DFT results

With GGA-PBEsol, we obtain for LiIrSc₂ (Fm3̄m) a formation energy of -0.64 eV per atom.

Calculations on CaAl₂Si₂ (P3̄m1) (+3% biaxial strain in the (0001) plane, other dimensions held) with r²SCAN (remark: without LO-TO splitting) yield a highest optical phonon frequency at Γ of 348 cm^-1.

With AM05, we obtain for Cu3GaN (Pm-3m) (remark: without LO-TO splitting) a highest optical phonon frequency at Γ of 531 cm^-1.

With r²SCAN, we obtain for a nanosheet of TiSeTe a theoretical Eg (direct) of 0.948 eV.

Calculations on Li2PbTa2O7 (I4/mmm) with GGA-PBEsol yield a theoretical energy gap of 2.20 eV.

With PET-MAD-S 1.6 (machine-learned potential), we obtain for B2 AlRu (Pm-3m) a formation energy of -0.71 eV per atom. Measurements on it find a formation enthalpy of -120 kJ/mol.

Calculations on Ni₂NBr (P6̄m2) with GGA-PBE yield a V/N of 12.8 Å³ per atom.

With GGA-PBEsol, we obtain for NbAl₃ (Cmmm) a frequency of the lowest Γ-point optical mode (negative values denote imaginary frequencies) of 62.53 cm^-1.

Calculations on GeSiO4 (Pc) (+3% biaxial strain in the (001) plane, other dimensions held) with LDA yield a CBM effective mass of 0.54 m0.

Calculations on La₂InAl₂Sb (Imm2) with r²SCAN yield a theoretical energy gap of 0.00 eV.

With GGA-PBE, we obtain for Sr₄AsNbO₈ (C2/m) an average of the 6 shortest interatomic distances from the As site of 2.140 Å.

With WC, we obtain for LaMnO3 (Pm-3m) (remark: doubtful: it includes the strain energy of another functional's geometry) a formation energy of -2.68 eV per atom. In the lab, LaMnO3 (Pnma) shows a formation enthalpy of -1425 kJ/mol (298.15 K, experimental standard enthalpy).

With GGA-PBE, we obtain for NbW₂Mo₃C₆ (P3m1) (+1.5% uniaxial strain along [11-20]) a V/N of 10.7 Å³ per atom.

Calculations on rutile VO₂ (+2.25% shear strain between [001] and [110]) with LDA yield a DOS near EF (about ±0.2 eV) of 0.620 states/eV per atom, a near-EF spin polarization of 64.46 % and a largest local magnetic moment (spin contribution) of 0.756 μ_B.

With LDA, we obtain for Mg₂CaHgO₄ (R3m) (remark: doubtful: it includes the strain energy of another functional's geometry) a formation energy of -2.51 eV per atom.

Calculations on RbCuScN2 (P-4m2) (+3% uniaxial strain along [100], other dimensions held) with GGA-PBE yield a mean nearest-neighbour distance of 2.283 Å, a minimum distance from N to its nearest neighbors of 2.069 Å and a largest N–ligand distance in the first coordination shell of 2.171 Å.

With GGA-PBEsol, we obtain for Na4Mn4PAs3 (P4mm) a largest local magnetic moment (spin contribution) of 3.285 μ_B.

With PBE+D3(BJ), we obtain for WHfS₂Se₂ (Pm) (on the lattice of WMoS2Se2) a DOS near EF (about ±0.4 eV) of 0.553 states/eV per atom.

With PET-MAD-S 1.6+D3(BJ) (machine-learned potential), we obtain for HgZn3S4 (Pm) (at 4.5 GPa) a V/N of 19.6 Å³ per atom.

With HSE06@PBE, we obtain for AgTlTe (Pnma) (-0.8% biaxial strain in the (001) plane) a theoretical energy gap of 1.09 eV.

With GGA-PBE, we obtain for BaSrRu₂O₆ (Imm2) (+6.75% shear strain between [001] and [100]) a theoretical energy gap of 0.00 eV.

With GGA-PBE, we obtain for La6Ni6As17 (I-43m) a largest local magnetic moment (spin contribution) of 0.000 μ_B.

With PET-OMat-S (machine-learned potential), we obtain for MnNi₃Al₂ (P4/mmm) a bulk modulus B0 of 154 GPa.

Calculations on SnHfO₄ (I4₁/a) with GGA-PBEsol (remark: doubtful) yield a lattice constant c of 10.49 Å and an average of the 4 shortest interatomic distances from the Hf site of 2.115 Å.